Simulation summary

Formula  Symmetry  Case  Theory  Result  lab value
Sr₄HfO₆ (strontium hafnium oxide)  No. 167  -  DFT-PBE  lattice constant a 10.02 Å; lattice constant c 12.18 Å; density 5.875 g/cm³; mean distance to the nearest neighbour 2.285 Å  -
VSnSe₄ (vanadium tin selenide)  No. 164  uniaxially strained by +2% along [112̄0]  PBE+D3(BJ)  lattice constant a 3.647 Å; lattice constant c 23.22 Å; density 5.950 g/cm³; mean distance to the nearest neighbour 2.604 Å; shortest distance from V to its first shell of neighbours 2.528 Å; longest distance from V to its first shell of neighbours 2.560 Å  -
beta-trisilicon tetranitride  -  -  DFT-PBE  lattice constant a 7.661 Å; lattice constant c 2.925 Å; density 3.134 g/cm³; mean distance to the nearest neighbour 1.744 Å  a = 7.595 Å (β), density 3.2 g/cm³ (ceramic, hot-pressed, >95% Si3N4)
Ba₃Ti₂SnO₉ (barium titanium tin oxide)  No. 65  -2% (001) biaxial strain  DFT-PBE  lattice constant a 5.645 Å; lattice constant b 16.94 Å; lattice constant c 4.150 Å; density 6.449 g/cm³; mean distance to the nearest neighbour 2.150 Å; shortest distance from Ti to its first shell of neighbours 1.949 Å  -
NbTi₃Si₂Ge₂  No. 47  at p = 4 GPa  DFT (r2SCAN)  lattice constant a 3.612 Å; lattice constant b 4.486 Å; lattice constant c 7.474 Å; density 6.004 g/cm³; mean distance to the nearest neighbour 2.590 Å; shortest distance from Ti to its first shell of neighbours 2.567 Å  -
ZrHfCN  No. 160  -  DFT-PBEsol  lattice constant a 3.241 Å; lattice constant c 15.89 Å; density 10.20 g/cm³; mean distance to the nearest neighbour 2.281 Å; shortest distance from Hf to its first shell of neighbours 2.271 Å; longest distance from Hf to its first shell of neighbours 2.281 Å  -
La₂NCl₃  No. 72  +1% (001) biaxial strain  DFT-PBEsol  lattice constant a 6.889 Å; lattice constant b 13.83 Å; lattice constant c 6.040 Å; density 4.597 g/cm³; mean distance to the nearest neighbour 2.626 Å; shortest distance from Cl to its first shell of neighbours 2.878 Å  La2NCl3 (Ibam): a = 6.922, b = 13.758 Å (Guinier powder X-ray diffraction, on the paper's own axes)
intermetallic ZrV₄Ni₅Sn₅  No. 160  -  DFT-PBE  lattice constant a 4.194 Å; lattice constant c 51.20 Å  -
ZrHfN₂O  No. 8  +3% (010) biaxial strain  DFT (r2SCAN)  lattice constant a 14.10 Å; lattice constant b 3.207 Å; lattice constant c 8.426 Å; density 8.348 g/cm³; mean distance to the nearest neighbour 2.149 Å; shortest distance from Hf to its first shell of neighbours 2.063 Å  -
YSc2N3  P-3m1  +1% uniaxial strain along [0001]  DFT-PBE  lattice constant a 3.285 Å; lattice constant c 8.132 Å; density 4.827 g/cm³; mean distance to the nearest neighbour 2.316 Å; shortest distance from Y to its first shell of neighbours 2.394 Å; longest distance from Y to its first shell of neighbours 2.394 Å  -
monoclinic silver orthovanadate  -  -  DFT (r2SCAN)  lattice constant a 10.08 Å; lattice constant b 4.983 Å; lattice constant c 10.21 Å; density 6.301 g/cm³; mean distance to the nearest neighbour 1.912 Å; β of the conventional cell 115.7 °  a = 10.188, b = 4.975, c = 10.201 Å (single crystal, 153 K, single-crystal X-ray diffraction, on the paper's own axes)
Hf₂Ta₃C₅ (hafnium tantalum carbide)  No. 166  -  DFT-PBEsol  lattice constant a 3.188 Å; lattice constant c 39.07 Å; density 13.91 g/cm³; mean distance to the nearest neighbour 2.245 Å; shortest distance from C to its first shell of neighbours 2.228 Å; longest distance from C to its first shell of neighbours 2.299 Å  -
Zr₅CN₄  No. 166  at p = 6 GPa  DFT-PBEsol  lattice constant a 3.218 Å; lattice constant c 39.30 Å; density 7.408 g/cm³; mean distance to the nearest neighbour 2.265 Å  -
BaSrZr₂S₆ (barium strontium zirconium sulfide)  No. 187  at p = 4 GPa  DFT-PBE  lattice constant a 6.660 Å; lattice constant c 6.096 Å; density 4.253 g/cm³; mean distance to the nearest neighbour 2.694 Å; shortest distance from S to its first shell of neighbours 2.534 Å; longest distance from S to its first shell of neighbours 2.536 Å  -
La₃Re₂O₁₀ (lanthanum rhenium oxide)  No. 12  -0.75% (001) biaxial strain  DFT-PBE  lattice constant a 7.883 Å; lattice constant b 7.810 Å; lattice constant c 7.283 Å; density 7.730 g/cm³; mean distance to the nearest neighbour 2.035 Å; shortest distance from O to its first shell of neighbours 1.889 Å  La3Re2O10 (C2/m): a = 7.901, b = 7.866, c = 7.115 Å (structure determination, on the paper's own axes)
Hf₂ZrNb₂N₅ (hafnium zirconium niobium nitride)  No. 71  +2.25% (001) biaxial strain  DFT-PBEsol  lattice constant a 3.219 Å; lattice constant b 4.552 Å; lattice constant c 15.53 Å; density 10.28 g/cm³; mean distance to the nearest neighbour 2.222 Å; shortest distance from N to its first shell of neighbours 2.203 Å  -
La₄N₃F₃  No. 10  -1.5% (001) biaxial strain  DFT-PBE  lattice constant a 6.394 Å; lattice constant b 3.867 Å; lattice constant c 7.233 Å; density 6.082 g/cm³; mean distance to the nearest neighbour 2.442 Å; shortest distance from La to its first shell of neighbours 2.281 Å  -
DyFe₆Ni₄Si₂ (dysprosium iron nickel silicide)  No. 71  -  DFT-PBE  lattice constant a 4.766 Å; lattice constant b 8.071 Å; lattice constant c 8.416 Å  -
La₃NbO₇ (lanthanum niobium oxide)  No. 63  -  DFT-PBE  lattice constant a 11.21 Å; lattice constant b 7.629 Å; lattice constant c 7.825 Å; density 6.171 g/cm³; mean distance to the nearest neighbour 2.168 Å; shortest distance from La to its first shell of neighbours 2.347 Å  a = 11.176, b = 7.639, c = 7.761 Å (polycrystal, X-ray diffraction, on the paper's own axes)
HfTiN₂ (hafnium titanium nitride)  No. 5  -  DFT-PBEsol  lattice constant a 5.356 Å; lattice constant b 9.278 Å; lattice constant c 5.351 Å; density 10.11 g/cm³; mean distance to the nearest neighbour 2.150 Å; β of the conventional cell 109.4 °  -
intermetallic AgIn  No. 123  +3.6% (001) biaxial strain  DFT (LDA)  lattice constant a 3.149 Å; lattice constant c 3.948 Å; density 9.443 g/cm³; mean distance to the nearest neighbour 2.976 Å; shortest distance from In to its first shell of neighbours 2.976 Å; longest distance from In to its first shell of neighbours 3.149 Å  -
Hf2Nb2TiC5  I4mm  -  DFT-PBEsol  lattice constant a 3.178 Å; lattice constant c 22.34 Å; density 9.577 g/cm³; mean distance to the nearest neighbour 2.198 Å; shortest distance from Nb to its first shell of neighbours 2.127 Å; longest distance from Nb to its first shell of neighbours 2.298 Å  -
intermetallic Mo₂IrCo  No. 156  -0.5% (0001) biaxial strain  DFT-PBEsol  lattice constant a 2.696 Å; lattice constant c 8.754 Å; density 13.35 g/cm³; mean distance to the nearest neighbour 2.592 Å; shortest distance from Ir to its first shell of neighbours 2.605 Å; longest distance from Ir to its first shell of neighbours 2.696 Å  -
Al₂B₃N₄P  No. 160  -  PBE+D3(BJ)  lattice constant a 2.687 Å; lattice constant c 42.44 Å; density 3.255 g/cm³; mean distance to the nearest neighbour 1.697 Å  -
WVO₄ (tungsten vanadium oxide)  No. 51  uniaxially strained by +0.5% along [100]  DFT-PBE  lattice constant a 5.837 Å; lattice constant b 3.946 Å; lattice constant c 9.110 Å; density 4.729 g/cm³; mean distance to the nearest neighbour 1.872 Å; shortest distance from W to its first shell of neighbours 1.883 Å  -
CdI2-type hafnium(IV) selenide  -  -  PBE+D3(BJ)  lattice constant a 3.713 Å; lattice constant c 6.081 Å; density 7.697 g/cm³; mean distance to the nearest neighbour 2.666 Å  a = 3.733, c = 6.146 Å (C6), density 7.46 g/cm³
Co2RuO4  Imma  +2% uniaxial strain along [010]  DFT-PBE  lattice constant a 5.530 Å; lattice constant b 6.076 Å; lattice constant c 8.561 Å; density 6.533 g/cm³; mean distance to the nearest neighbour 1.951 Å; shortest distance from Co to its first shell of neighbours 1.933 Å  -
SnScSe₂I  No. 119  uniaxially strained by +2% along [001]  DFT-PBE  lattice constant a 4.465 Å; lattice constant c 17.29 Å; density 4.323 g/cm³; mean distance to the nearest neighbour 2.793 Å; shortest distance from Sc to its first shell of neighbours 2.617 Å; longest distance from Sc to its first shell of neighbours 2.617 Å  -
Ni4GeSi3  Pm  -0.75% uniaxial strain along [001]  DFT (LDA)  lattice constant a 5.097 Å; lattice constant b 3.376 Å; lattice constant c 5.481 Å; density 6.896 g/cm³; mean distance to the nearest neighbour 2.254 Å; shortest distance from Ni to its first shell of neighbours 2.233 Å  -
rubidium chloride (RbCl)  No. 221  -  DFT-PBE  lattice constant a 4.000 Å; density 3.137 g/cm³; mean distance to the nearest neighbour 3.464 Å; shortest distance from Cl to its first shell of neighbours 3.464 Å; longest distance from Cl to its first shell of neighbours 3.464 Å  RbCl (NaCl type, Fm-3m): density 2.76 g/cm³
WC-type chromium monocarbide  No. 187  -3% (0001) biaxial strain  DFT-PBEsol  lattice constant a 2.592 Å; lattice constant c 2.644 Å; density 6.908 g/cm³; mean distance to the nearest neighbour 1.997 Å; shortest distance from Cr to its first shell of neighbours 1.997 Å; longest distance from Cr to its first shell of neighbours 1.997 Å  -
Pb₄SSe₂Te  No. 160  -1% (0001) biaxial strain  DFT-PBE  lattice constant a 4.375 Å; lattice constant c 43.76 Å; density 7.873 g/cm³; mean distance to the nearest neighbour 3.085 Å; shortest distance from Se to its first shell of neighbours 3.090 Å; longest distance from Se to its first shell of neighbours 3.112 Å  -